[DFT-PBEsol] Ag2SnBiTe4 (Imma), Imma order with 62% unlike pairs: E_f = -0.10 eV/atom
[OFR2] GeSi5 (P2/c) (remark: doubtful: it includes the strain energy of another functional's geometry): E_f = 0.01 eV/atom
[PET-OMat-S (machine-learned potential)] AlGaSSe2 (Pmm2): E_f = -0.75 eV/atom
[r2SCAN+rVV10] ZrPt6Cu (P4/mmm): E_f = -0.64 eV/atom
[DFT-PBEsol] La2TiN2S2 (I4/mmm): E_f = -1.99 eV/atom
[DFT (r2SCAN)] NbSn2 (P6_422): E_f = -0.08 eV/atom
[SCAN] K2CdGe (Cmcm) (remark: doubtful: it includes the strain energy of another functional's geometry): E_f = -0.20 eV/atom
[BLYP] Au2Pb (Fm-3m): E_f = 0.19 eV/atom [measured: Au2Pb (Fd-3m): formation enthalpy = -9.29 kJ/mol (at 298 K, by solution calorimetry in liquid lead)]